{"compound": "TiW7", "space_group": "No. 123", "method": "PBEsol + SOC", "resistivity at 300 K (a) [μΩ cm]": 5.8, "resistivity at 300 K (c) [μΩ cm]": 5.5}
{"compound": "Ta3C2", "space_group": "No. 166", "method": "r2SCAN", "resistivity at 300 K (a) [μΩ cm]": 19, "resistivity at 300 K (c) [μΩ cm]": 9.4}
{"compound": "BaSn3", "space_group": "No. 194", "method": "r2SCAN", "resistivity at 300 K (a) [μΩ cm]": 110, "resistivity at 300 K (c) [μΩ cm]": 19, "measured": "resistivity 200 μΩ cm (single crystal, 300 K, four-probe)"}
{"compound": "Zr10Ge7", "space_group": "P-31m", "method": "r2SCAN", "resistivity at 300 K (a) [μΩ cm]": 120, "resistivity at 300 K (c) [μΩ cm]": 34}